Task: estimate the a hydrogen-like model (on r2SCAN+rVV10's band mass) result for interstitial H in CaBiS2F (space group P4/nmm) (remark: a hydrogen-like estimate).
Answer: deepest defect energy level (above the VBM or below the CBM, whichever is closer) 0.00 eV and donor ionization energy ΔED from the conduction band edge 0.00 eV

Task: estimate the r2SCAN result for orthorhombic TaCu2RbSe4 (space group Ama2).
Answer: E_f -0.9 eV per atom

Task: estimate the r2SCAN result for the (112) face of tetragonal TaCsN2 (space group I-42d) (remark: may be polar).
Answer: surface energy 1.6 J m-2

Task: estimate the HSE06 result for tetragonal Ga20Ag3TlS32 (space group I-42m).
Answer: atomic volume 23 Å³/atom

Task: estimate the r2SCAN result for Heusler GaTiFe2.
Answer: E_f -0.2 eV per atom

Q: What does r2SCAN give for monoclinic FeZr3Si3 (space group C2/m)?
A: The calculated energy gap is 0.0 eV.

Q: What does r2SCANh give for orthorhombic CrO2 (space group Pnma)?
A: The atomic volume is 10 Å³/atom.
As measured, CrO2 (P42/mnm) has a volume of 9.50 Å³/atom (diffraction).

Q: What does r2SCAN give for the (10-11) face of hexagonal AlIr3Pr2 (space group P63/mmc)?
A: The surface energy is 1.5 J m-2.

Q: What does r2SCAN give for orthorhombic BeTa4B3 (space group Amm2)?
A: The calculated energy gap is 0.0 eV.

Task: estimate the RPBE result for the (0001) face of hexagonal MnGe (space group P6/mmm) (slab: large).
Answer: DFT-RPBE adsorption energy E_ads of H -0.80 eV, DFT-RPBE adsorption energy E_ads of Cl -1.34 eV and difference in energy of adsorption (H minus Cl) at the GGA-RPBE level 0.54 eV

Q: What does HSE06 give for La3InTe6 (space group Pnnm)?
A: The calculated Eg (direct) is 0.87 eV and the calculated band gap with SOC is 0.63 eV.

Task: estimate the r2SCAN result for the (010) face of orthorhombic ordered Hf0.125Zr0.875 (space group Immm).
Answer: r2SCAN E_ads(H2O, molecular) -0.92 eV